fluorite-type copper dialuminide
functional: PBE
bulk modulus B_0: 97 GPa
lab value: CuAl2 (I4/mcm): bulk modulus 117 GPa (powder, equation of state fit)

cubic Ba2BiTaO6 (space group Fm-3m), +2% uniaxial strain along [111]
functional: PBEsol
V/N: 15.8 A^3/atom

orthorhombic SnGe₃Si₂N₈ (space group Imm2), +2% (001) biaxial strain
functional: SCAN
hole conductivity effective mass (directional harmonic mean): 0.933 m_e

tetragonal Ba₂ZrHfO₆ (space group P4/mmm)
functional: PBE
heat of formation: -3.29 eV per atom

rhombohedral SnTe (tin(II) telluride) (space group R3m)
functional: PBEsol
D_calc: 6.621 g/cm3
lattice parameter along the a axis: 4.438 Å
unit-cell parameter c: 10.87 Å
mean Sn-site bond distance (CN = 6): 3.138 Å
lab value: SnTe (cubic, Fm-3m): density 6.5 g/cm³ (298 K)

monoclinic SiTeBr₂ (space group C2/m)
functional: rVV10
heat of formation: -0.22 eV per atom

orthorhombic Al₃PAs₂ (space group Imm2), using the Ga₃PAs₂ cell parameters
functional: PBEsol
hole conductivity effective mass (directional harmonic mean): 0.319 m_e

NbMoN2 (space group P3m1)
functional: MACE-MPA-0 (machine-learned potential)
heat of formation: -0.53 eV per atom

zincite (zinc oxide), using the MgO cell parameters
functional: GW (G0W0@PBE)
theoretical band-gap energy: 2.11 eV
lab value: unstrained ZnO (P63mc): band gap 3.37 eV (powder, 10 K, photoluminescence)

monoclinic InGa₃Se₄ (space group Cm), under uniaxial strain of +0.75% in the [100] direction
functional: PBE+D3(BJ)
average electron effective mass: 0.10 m_e

rhombohedral Ga₈P₃NAs₄ (space group R3m)
functional: PBEsol
V/N: 20.1 A^3/atom

tetragonal ZrNbC₂ (space group P4/mmm)
functional: PBE
bulk modulus B_0: 260 GPa

orthorhombic VNiCu (space group Imm2), +3% strain along the [001] axis, no transverse cell relaxation
functional: r2SCAN
remark: doubtful: it includes the strain energy of another functional's geometry
strain energy per atom: 7.015 meV atom⁻¹

cubic Sn₄Se₃S (space group Pm3̄m), +3.6% (111) biaxial strain
functional: SevenNet-0 (machine-learned potential)
strain energy per atom: 9.951 meV atom⁻¹
mean in-plane normal stress in the tension-positive convention: 1.604 GPa

trigonal CdZnTe₂ (space group P3m1), +1.5% (0001) biaxial strain
functional: PBEsol
remark: without LO-TO splitting
highest Γ-point phonon frequency: 173 cm⁻¹

monoclinic Pt₈GeSi₃ (space group Pm)
functional: PBEsol
near-Fermi-level density of states (DOS, window half-width ≈ 0.4 eV): 0.167 states/eV per atom

SiO2 (space group P6222)
functional: WC
heat of formation: -2.78 eV per atom
lab value: SiO2 (alpha quartz, P3121): formation enthalpy -910.94 kJ/mol

tetragonal ScCu₂InS₄ (space group I4̄), -0.75% (100) biaxial strain
functional: PBEsol
unit-cell parameter c: 11.02 Å
D_calc: 4.203 g/cm3
average nearest-neighbor distance: 2.330 Å
shortest S nearest-neighbour distance: 2.287 Å
largest S–ligand distance in the first coordination shell: 2.472 Å
ε_⊥ (normal to the (100) plane): 1.149 %

rhombohedral Ta₃Nb₃Ge₂ (space group R32)
functional: PBEsol
near-Fermi-level density of states (DOS, window half-width ≈ 0.2 eV): 1.213 states/eV per atom

MoSTe (space group R3m)
functional: r²SCAN+rVV10
theoretical smallest valence-to-conduction band gap at the same k-point: 1.459 eV

tetragonal Pb₂HfTaO₆ (space group P4/mmm)
functional: MACE-MPA-0 (machine-learned potential)
C44: 47.17 GPa

tetragonal Sr₂Mn₂O₅ (space group P4/mmm), P4/mmm symmetry prior to optimization
functional: PBEsol
remark: not the ground state
V/N: 12.2 A^3/atom
lab value: Sr2Mn2O5 (Pbam): volume 12.58 Å³/atom (diffraction)

trigonal Ga₂PAs (space group P3m1)
functional: PBE+D3
lowest ω_opt(Γ) (< 0 if imaginary): 62.89 cm⁻¹

tetragonal ZrV₂H₄ (space group I4₁/a), +2.4% (110) biaxial strain
functional: MACE-MPA-0 (machine-learned potential)
V/N: 8.7 A^3/atom